Calculated properties

Cd2Si2PSb3 in C2; PBEsol0+SOC; theoretical minimum direct band gap 1.631 eV; Hill-averaged shear modulus GH 31.38 GPa; VRH-averaged elastic modulus E 80.79 GPa; polycrystalline Poisson's ratio ν (Hill average) 0.287; aggregate compressional wave velocity VP 4.481 km/s; isotropic aggregate VS 2.447 km/s
Co2CuAl in Fm-3m, on the lattice of Rh2CuAl; r2SCAN; average nearest-neighbor distance 2.563 Å; avg. NN distance at the Co site (8 neighbors) 2.563 Å
Ag2BaSiS2Te2 in No. 5; PBEsol; formation energy -0.69 eV per atom
SnNiSrN in No. 129; r2SCAN; formation energy -0.46 eV per atom
AlInS3 in No. 160; M08-SO; theoretical minimum direct band gap 5.107 eV
Cu2AgPd3 in No. 164, [11-20], [0001] shear strain component = +3.6%; r2SCAN; lowest optical-branch frequency at the BZ center (negative for an imaginary mode) 43.43 1/cm
WPtBaO6 in No. 149; AM05; direction-averaged optical dielectric constant 5.148; long-wavelength index of refraction (isotropic average) 2.269; optical birefringence (extraordinary minus ordinary) -0.576
NaSrZnBi in F-43m; SevenNet-0 (machine-learned potential); aggregate compressional wave velocity VP 2.501 km/s; isotropic aggregate VS 1.050 km/s; elastic Debye temperature θD 113.2 K
Cu3Co2Ti3 in No. 189; EAM (force field); bulk modulus B 100 GPa
Al2SrO4 in No. 5; PBEsol; theoretical minimum direct band gap 4.319 eV; vs experiment: Al2SrO4 (P21): optical gap = 6.5 eV (onset of fundamental absorption in VUV spectra)
chalcopyrite ZnGeP2 in No. 122; r2SCAN; atomic volume 19.9 Å^3/atom; vs experiment: volume = 20.05 Å³/atom (diffraction)
rutile IrO2, (110) plane strained biaxially by -2.4%; PBEsol; bulk resistivity at room temperature 8.0 uOhm cm; vs experiment: unstrained IrO2 (P42/mnm): resistivity = 30 μΩ cm (295 K)
ZnAg2SiS4 in No. 121; vdW-DF2; elastic tensor component C13 42.29 GPa; elastic tensor component C33 78.99 GPa; elastic tensor component C44 21.25 GPa; polycrystalline Poisson's ratio ν (Hill average) 0.338; aggregate compressional wave velocity VP 4.384 km/s; isotropic aggregate VS 2.171 km/s
ZnAl2SnAs4 in I-42m; PET-OMat-S (machine-learned potential); lowest optical-branch frequency at the BZ center (negative for an imaginary mode) 81.22 1/cm
PtBaTe in No. 194; LDA (remark: doubtful: it includes the strain energy of another functional's geometry); formation energy -1.11 eV per atom
Ru3WNbTa in No. 6; PBEsol (remark: without LO-TO splitting); maximum zone-center phonon frequency (no LO-TO splitting) 246 1/cm